- CaLi₂O₄Si (No. 121): r2SCAN cell volume per atom 10 A^3/atom [experiment: volume = 10.33 Å³/atom (diffraction)]
- O₂Ti-II (No. 60): r²SCAN+rVV10 cell volume per atom 10 A^3/atom [experiment: O2Ti (P42/mnm): volume = 10.39 Å³/atom (diffraction)]
- Sn₂Te₃Tl (No. 164): r2SCAN cell volume per atom 33 A^3/atom
- Hg₈Mg₈SSe₃₁Zn₁₆ (No. 8): HSEsol cell volume per atom 25 A^3/atom
- B₂GaO₆Sb (No. 5): HSE06 cell volume per atom 14 A^3/atom
- Co₃La₄O₉ (No. 62): r²SCAN+U cell volume per atom 14 A^3/atom
- OV (No. 12): r2SCAN cell volume per atom 10 A^3/atom [experiment: OV (Fm-3m): volume = 8.57 Å³/atom (diffraction)]
- LiO₈U₃ (No. 38): r2SCAN cell volume per atom 14 A^3/atom